Simulation summary

crystal  symmetry  case  method  remark  result  experiment
Al5Ga2P6As  R3m  -  DFT (r2SCAN)  -  effective mass of electrons 0.34 m₀  -
HfSb  P63/mmc  -  OFR2  -  density of states within about 0.2 eV of the Fermi energy 0.374 states/eV per atom  -
ZrNbMo2Si2  Pmn21  -  vdW-DF-cx  doubtful: it includes the strain energy of another functional's geometry  E_f -0.63 eV per atom  -
HfAlS2  R-3m  -  DFT (r2SCAN)  -  E_f -1.10 eV per atom  -
Sr2CuF6  Cmce  +1% uniaxial strain along [100], other dimensions held  DFT (r2SCAN)  -  magnetic moment per atom 0.11 Bohr magnetons per atom  -
VSe  P63/mmc  +1.2% biaxial strain in the (10-10) plane  DFT (r2SCAN)  not the ground state  atomic volume 19.5 Å3/atom  unstrained VSe (P63/mmc): volume 16.59 Å³/atom (diffraction)
boron nitride (BN)  F-43m  (111) in-plane biaxial strain of -2%  PET-OMat-S (machine-learned potential)  -  E_strain 15.59 meV atom⁻¹; average in-plane normal stress (+ tensile, − compressive) -21.85 GPa  -
Y3Ni4As4  Immm  -  r2SCAN+rVV10  -  density of states within about 0.4 eV of the Fermi energy 0.496 states/eV per atom  -